At the PBE level, Sr2MgB2Se6 in C2/m shows a m_e* of 0.60 m_e.
At the MACE-MPA-0 (machine-learned potential) level, Li2Fe3NbO8 in R-3m (remark: not the ground state) shows a volume of 12 Å³ per atom.
At the PBE level, B19 TiPd in Pmma (+1.5% uniaxial strain along [010]) shows a lowest optical phonon frequency at Γ (imaginary shown as negative) of 75.07 cm-1.
At the LDA level, the Al-Cu compound AlCu in R-3m shows a DOS near E_F (about ±0.2 eV) of 0.308 states/eV per atom and an average v_F of 9.695 10⁵ m/s.
At the GFN1-xTB (tight binding) level, Ge3Si7 in R3m shows a bulk modulus of 81 GPa.
According to MACE-MPA-0 (machine-learned potential), the indium aluminum nitride In₂AlN₃ in P-3m1 (uniaxial strain ε = +2.4% along [11-20]) has an E_strained − E_unstrained of 4.660 meV atom⁻¹ and a stress along the uniaxial loading direction (positive for tension) of 5.302 GPa.
Experimentally, unstrained GaSb (zinc blende, F-43m) has a highest zone-centre phonon of 225.6 cm⁻¹ (Raman scattering). At the rev-vdW-DF2 level, zinc-blende GaSb in F-43m (-1.5% uniaxial strain along [111]) (remark: without LO-TO splitting) shows a highest Γ-point phonon frequency of 212 cm-1.
According to GLLB-SC, the indium niobium carbide InNbC₂ in P6₃mc (biaxially strained by -4.5% in the (0001) plane, cell otherwise fixed) has a m_e* of 0.39 m_e.
According to r2SCAN+rVV10, Ga₃B₅N₆P₂ in P3m1 has a D_calc of 3.179 g/cm3, an average nearest-neighbor distance of 1.730 angstrom, an a of 2.996 angstrom, a length of lattice vector c of 27.50 angstrom and a mean bond length between the Ga site and its 3 nearest neighbours of 1.730 angstrom.
At the PBE+U level, the strontium calcium iron oxide SrCa₃Fe₂O₆ in Cm shows a ΔE_f of -2.6 eV per atom.
According to PBEsol, the Rh-Co-Cu-Al compound Rh₂Co₄CuAl₇ in Amm2 ([100]–[010] shear strain: +1.8%) (remark: doubtful) has a τ of 2.422 GPa.
At the PBEsol level, ordered Mg₀.₄Cd₀.₆O in R3m shows a D_calc of 5.339 g/cm3, an average nearest-neighbor distance of 2.073 angstrom, an a of 3.412 angstrom, a length of lattice vector c of 43.11 angstrom and a mean bond length between the Cd site and its 4 nearest neighbours of 2.174 angstrom.